DFT results

| compound | space group | case | lab value | theory | volume per atom [Å^3/atom] |
|---|---|---|---|---|---|
| TiGeO4 | #119 | - | - | DFT-PBEsol | 11 |
| Zn7CdS5Se3 | #156 | - | - | r²SCAN+rVV10 | 21 |
| Ga2In2AsSb3 | #6 | - | - | DFT-HSE06 | 30 |
| Y2La2O | #123 | - | - | MACE-MPA-0 (machine-learned potential) | 27 |
| Pb6STe5 | P-3m1 | - | - | DFT-PBEsol | 32 |
| BSi2As | #122 | - | - | PET-MAD-S 1.6+D3(BJ) (machine-learned potential) | 16 |
| Pd3O4 | #65 | - | - | GAM | 13 |
| In3V2Nb | #12 | - | - | r²SCAN-L | 18 |
| SnGaIr2Sr2 | #99 | - | - | DFT (LDA) | 23 |
| Sn4GeSi3 | #8 | - | - | DFT-PBEsol | 27 |
| Al2Ga2N3As | #156 | at 5 GPa | - | PET-MAD-S 1.6 (machine-learned potential) | 13 |
| Ti2SSeTe2 | P3m1 | - | - | r²SCAN+D3(BJ) | 24 |
| PdNi2Al | P4/mmm | - | - | DFT-r2SCAN | 12 |
| Si2Te5 | C2/m | - | - | DFT-r2SCAN | 33 |
| hexagonal close-packed ruthenium | - | - | volume 13.57 Å³/atom (diffraction) | DFT (LDA) | 13 |
| InCaGe | #194 | - | - | GAM | 26 |
| LaYInGe | Amm2 | - | - | DFT-HSE06 | 28 |
| Co2AsPO8 | #2 | - | - | r²SCAN+rVV10 | 10 |
| MoTa4 | #166 | - | - | SevenNet-l3i5 (machine-learned potential) | 18 |
| RuLiF6 | #149 | - | - | DFT-HSE06 | 12 |
| V2Mo | #141 | - | - | DFT-PBEsol | 14 |
| SnZrYC | #164 | - | - | r²SCAN+SOC | 20 |
| OsPdBi | F-43m | - | - | r²SCAN-L | 21 |
| In3AlP3Bi | #8 | - | - | DFT-r2SCAN | 27 |